crystal, space group, case, lab value, theory, remark, result
tetragonal ScAlN2, "I4_1/amd, no. 141", -, -, DFT (PBE), -, E − E(P-3m1) 39.24 meV atom⁻¹
hexagonal Sn2N2S, "P6_3/mmc, no. 194", -, -, r2SCAN meta-GGA, doubtful: the cell is unstable against strain in DFT, elastic stiffness c11 151.8 GPa; elastic stiffness c12 191.7 GPa; elastic stiffness c13 94.70 GPa; elastic stiffness c33 212.6 GPa; elastic stiffness c44 -41.66 GPa
hexagonal CoAl3, "P-6m2, no. 187", -, -, DFT (PBE), -, calculated bandgap energy 0.0 eV
alpha-MnAs, "P6_3/mmc, no. 194", -, "formation enthalpy -57.3 kJ/mol (kaneite, single crystal, 298.15 K)", DFT (PBE), -, ΔEf -0.2 eV atom⁻¹
monoclinic MgZnO2, "Pm, no. 6", "-2.25% biaxial strain in (001), no Poisson relaxation", -, DFT-LDA, -, mh* (harmonic average over directions) 1.107 m_e
orthorhombic AlTaO4, "Cmmm, no. 65", sheared by +3.6% between the [100] and [001] axes, -, WC, -, E(ε) − E(0) 4.831 meV atom⁻¹; shear stress τ 4.163 GPa
hexagonal LiGaC, "P6_3/mmc, no. 194", -, -, DFT (PBE), -, V/N 13 Å^3/atom
tetragonal SnSi2, "I4/mmm, no. 139", -, -, DFT (PBE), doubtful: it includes the strain energy of another functional's geometry, E − E(P-3m1) 188.4 meV atom⁻¹
FeCrO4, -, "freestanding sheet, +3% in-plane uniaxial strain perpendicular to the shortest lattice vector, other dimensions fixed", -, PBE+U, -, electronic density of states near the Fermi level (within about 0.2 eV) 0.077 states/eV per atom; degree of spin polarisation around EF 100 %; max. atomic spin moment ms 3.505 Bohr magnetons
ScTaBi2Cl2, P2/m, -, -, r2SCAN+D3(BJ), -, electronic density of states near the Fermi level (within about 0.2 eV) 0.378 states/eV per atom
HgS, P63mc, -, "HgS (α (cinnabar), P3121): formation enthalpy -58.2 kJ/mol (298 K)", PBE+D3, doubtful: it includes the strain energy of another functional's geometry, ΔEf -0.2 eV atom⁻¹
Ti3InN, Pm-3m, +2.25% uniaxial strain along [110], -, SevenNet-0+D3(BJ) (machine-learned potential), -, wavenumber of the lowest-lying optical phonon at the Brillouin zone centre (negative if imaginary) 145.2 cm^-1
tetragonal CuRhO2, "I4_1/amd, no. 141", -, CuRhO2 (R-3m): volume 11.71 Å³/atom (diffraction), DFT (PBE), -, V/N 11 Å^3/atom
orthorhombic NbCrCSi, "Pmm2, no. 25", -, -, DFT (PBEsol), -, electronic density of states near the Fermi level (within about 0.2 eV) 0.652 states/eV per atom; mean Fermi velocity ⟨vF⟩ 2.390 10⁵ m/s
trigonal CuAgB2H8, "P3m1, no. 156", -, -, GW (G0W0@PBE), -, calculated bandgap energy 3.8 eV
SnGe2Sb2Se6, R3m, -, -, rev-vdW-DF2, "doubtful: the average over energy may be far from the value at the Fermi level itself, and can even change the other way", electronic density of states near the Fermi level (within about 0.4 eV) 0.196 states/eV per atom